Simulation summary

Sr₂NiCuSb₂ in P-6m2
functional: DFT (PBEsol)
bulk modulus: 59 GPa

TaRh₂B₄ in Immm, -1.5% uniaxial strain along [001]
functional: DFT (r2SCAN)
longest distance from B to its first shell of neighbours: 1.840 Å
mean transverse strain: 0.449 %

CdSb-type ZnAs
functional: revM11
calculated band gap: 5.25 eV
expt.: band gap 0.9 eV (diffuse reflectance)

Ba2AgCuSb2 in P-6m2
functional: hybrid DFT (HSE06)
elastic constant C13: 21.59 GPa
elastic constant C33: 60.25 GPa
elastic constant C44: 26.86 GPa
Poisson's ratio (Hill average): 0.221
longitudinal speed of sound in a polycrystal: 3.655 km/s
transverse speed of sound in a polycrystal: 2.188 km/s